DFT results

VPO4·H2O (C2/c) / r2SCAN+U+rVV10 / computed bandgap: 1.75 eV
TaO2F (P4/mmm) / r2SCAN+rVV10 / computed bandgap: 2.02 eV; vs observed: TaO2F (perovskite-type with empty A site, Pm-3m): band gap 4.1 eV (powder, diffuse reflectance)
KTlAl2Se4 (I422) / DD-r2SCANH with spin-orbit coupling / computed bandgap: 3.47 eV
BaYb2NiO5 (Immm) / HSE / computed bandgap: 3.62 eV